CsCl-type RuGa | rev-vdW-DF2 | E_form -0.2 eV atom⁻¹; vs lab value: formation enthalpy -70.8 kJ/mol (powder, high-temperature direct synthesis calorimetry)
B1 calcium sulfide | PBE0 | E_form -2.4 eV atom⁻¹; vs lab value: formation enthalpy -114.3 kcal/mol (298 K)
GdPt2 in Fd-3m | PBE+D3 | E_form -1.1 eV atom⁻¹; vs lab value: formation enthalpy -299.9 kJ/mol, or -1.036 eV/atom (powder, direct synthesis calorimetry)
Rh2TiSn in I4/mmm, No. 139 | SCAN | E_form -0.8 eV atom⁻¹
RuIn3 in P42/mnm, No. 136 | revPBE+D3 | E_form -0.1 eV atom⁻¹
chiolite (Na5Al3F14) | PBE | E_form -3.2 eV atom⁻¹; vs lab value: formation enthalpy -7581.4 kJ/mol (chiolite, single crystal, 298.15 K, solid-electrolyte emf)
Heusler Pd2ZrIn | vdW-DF-cx | E_form -0.7 eV atom⁻¹
MgTa2O6 in P42/mnm | r²SCANh | E_form -3.1 eV atom⁻¹